Computed values

Crystal; Space group; Case; Functional; Calculated band-gap energy [eV]; experimental value
Y5SiSe5; C2/m; (100) surface, 12.1 Å film; HISS; 0.00; -
Au2Cu3Al2 intermetallic; -; (001) slab, about 13 Å thick (on the ordered crystal's own axes), with In for the outermost Al; hybrid DFT (HSE06); 0.00; -
Ca3Ag2Zn intermetallic; P4/mmm; (101) face, 6.9 Å film; hybrid DFT (HSE06); 0.00; -
radium cadmium antimonide RaCd2Sb2; P-3m1; -; r2SCAN+SOC; 0.00; -
La3AuZn2 intermetallic; -; (110) slab, about 8 Å thick, with Hg for the outermost Au; HSE12s+SOC; 0.00; -
Cu4Hg2Ge2Te7S; P1; -; DFT (r2SCAN); 0.00; -
Pb4CdSe2STe2; Cm; -; hybrid DFT (HSE06); 1.04; -
MoPAs; C2/m; -; HSE12; 0.00; -
barium palladium zinc antimonide BaPdZnSb2; P4/nmm; -; hybrid DFT (HSE06); 0.00; -
Pt4Ni5 intermetallic; C2/m; (110) face, 13.3 Å film; hybrid DFT (HSE06); 0.00; -
ReB2-type RuB2; P63/mmc; -; DFT (r2SCAN); 0.00; RuB2 (orthorhombic layered, puckered boron honeycomb, Pmmn): band gap 0 eV (metallic, no gap)
Pt5Al intermetallic; P4/mmm; (110) face, 7.9 Å film; r2SCAN+SOC; 0.00; -
thallium cadmium iodide Tl3Cd2I7; Pbam; (010) face, 22.1 Å film; hybrid DFT (HSE06); 2.60; -
zirconium cobalt silicide ZrCoSi; P4/nmm; -; DFT (r2SCAN); 0.00; -
AgAlSeS; I2_12_12_1; -; GAM; 1.79; -
SrPb2Te3; P-3m1; -; HISS; 1.87; -
LiPoO2Br; P2_1/m; -; HSEsol; 4.18; -
FeCo5 intermetallic; P-3m1; -; hybrid DFT (HSE06); 0.00; -
Ga-III; -; (110) face, 6.0 Å film; hybrid DFT (HSE06); 0.00; bulk Ga (phase not stated): band gap 0 eV (a metal, no gap)
ZrPt2Se5Te; Cm; 2D form, 1 layer; HSE06+D3; 1.27; -
Y2OS2; P21/c; (001) surface, 6.7 Å film; HSE03; 3.27; -
vanadium nitride V8N; P4_2/mnm; (100) face, 17.2 Å film; HISS; 0.00; -
Nb6Mo5Pt intermetallic; Immm; (001) face, 6.8 Å film; hybrid DFT (HSE06); 0.00; -
strontium lead fluoride SrPb2F6; Immm; -; hybrid DFT (HSE06); 5.87; -
Pd2Ge2S4TeSe; Cm; -; DFT (LDA); 0.88; -
AlB2N2P; I-4m2; (100) face, 4.5 Å film; hybrid DFT (HSE06); 0.00; -
B4P2AsSb; Cm; -; optB88-vdW; 0.87; -
Zn4SiGeO8; I-4; -; hybrid DFT (HSE06); 4.25; -
MgHgZnTe3; Cm; -; DFT (PBEsol); 0.78; -
TaPt2; I4/mmm; (001) surface, 16.8 Å film; HSEsol; 0.00; -
Nb2RuAl3; -; (10-10) film, about 13 Å thick (on the ordered crystal's own axes), with Ti for the outermost Al; hybrid DFT (HSE06); 0.00; -
PbZnTe2; P3m1; sheet, 1 layer; DFT (LDA); 1.14; -